First-principles data

In the lab, Rh (Fm-3m) shows a volume of 13.75 Å³/atom (diffraction). Within PBE, Rh (Fm-3m) is found to have a V/N of 14 Å³/atom.
Within PBEsol, Zr$_5$CN$_4$ (R-3m) (+1.6% biaxial strain in the (10-10) plane) is found to have a V/N of 12 Å³/atom.
Within PBE+D3(BJ), AlB$_3$N$_4$ (P-6m2) (at 0.5 GPa) is found to have a V/N of 10 Å³/atom.
ZnNiO2 (R-3m) was studied in PBEsol, where its V/N equals 9 Å³/atom.
Within PBE, NaLiAl2O4 (Pc) (+1% biaxial strain in the (100) plane) is found to have a V/N of 12 Å³/atom.
LuNbO$_4$ (lutetium niobate) (Cmmm) was studied in SevenNet-l3i5 (machine-learned potential), where its V/N equals 13 Å³/atom.
Sr$_2$IrVO$_6$ (I4/m) (+2% biaxial strain in the (110) plane) was studied in r2SCAN, where its V/N equals 12 Å³/atom.
In experiments on In2O3 (R-3c), the volume is 12.61 Å³/atom (diffraction). Within PBEsol, corundum-type indium(III) oxide is found to have a V/N of 13 Å³/atom.
In the lab, AgCl (Fm-3m) shows a volume of 21.33 Å³/atom (diffraction). Within MACE-MPA-0+D3(BJ) (machine-learned potential), AgCl (silver(I) chloride) (P6$_3$mc) is found to have a V/N of 27 Å³/atom.
Co$_4$NiAl$_5$ (P4/m) (-3.6% biaxial strain in the (001) plane) was studied in SevenNet-0 (machine-learned potential), where its V/N equals 11 Å³/atom.
ordered Si$_{0.5}$Ge$_{0.5}$ (R3) was studied in Tersoff (force field), where its V/N equals 21 Å³/atom.
Experiment gives ZnS (P63mc) a volume of 19.81 Å³/atom (diffraction). wurtzite ZnS (P63mc) was studied in CHGNet 0.3.0 (machine-learned potential), where its V/N equals 20 Å³/atom.
Within LDA, 1T-tin(IV) sulfide (+0.5% biaxial strain in the (0001) plane) is found to have a V/N of 22 Å³/atom.
Within MACE-MPA-0 (machine-learned potential), CdSc$_2$Si$_2$O$_8$ (P-3c1) is found to have a V/N of 15 Å³/atom.
Within LAK, Na2TaNbO6 (Pmm2) (at 6 GPa) is found to have a V/N of 12 Å³/atom.
Within PET-MAD-S 1.6 (machine-learned potential), CsW2N6 (Fd-3m) (at 7.5 GPa) is found to have a V/N of 16 Å³/atom.
Ge3Si (P-6m2) (+1% uniaxial strain along [0001]) was studied in GFN1-xTB (tight binding), where its V/N equals 24 Å³/atom.
CuAuBr$_2$ (R-3m) was studied in PBEsol, where its V/N equals 20 Å³/atom.
Within PET-OMAD-S (machine-learned potential), ordered Zr$_{0.25}$Ti$_{0.75}$O$_2$ (P2/m) (-3% biaxial strain in the (100) plane) is found to have a V/N of 11 Å³/atom.
Within PBE, IrCuCd$_4$Al$_2$ (R3m) is found to have a V/N of 20 Å³/atom.
Zr4CN2 (I4/mmm) (+2% uniaxial strain along [110]) was studied in PBEsol, where its V/N equals 14 Å³/atom.
Within MACE-MPA-0 (machine-learned potential), LiAuO (Fddd) (-2.25% uniaxial strain along [100]) is found to have a V/N of 13 Å³/atom.
Within LDA, NaCl-type tin arsenide is found to have a V/N of 23 Å³/atom.
Sn$_3$Ge$_2$C (Imm2) was studied in PET-OMat-S (machine-learned potential), where its V/N equals 25 Å³/atom.